{"compound": "AgTaO3", "space_group": "R-3c, no. 167", "method": "DFT (r2SCAN)", "average volume per atom [A^3/atom]": 12, "experiment": "AgTaO3 (R3c): volume 12.10 Å³/atom (diffraction)"}
{"compound": "FeB-type TiSi", "space_group": "Pnma, no. 62", "method": "PET-OMat-S (machine-learned potential)", "average volume per atom [A^3/atom]": 15}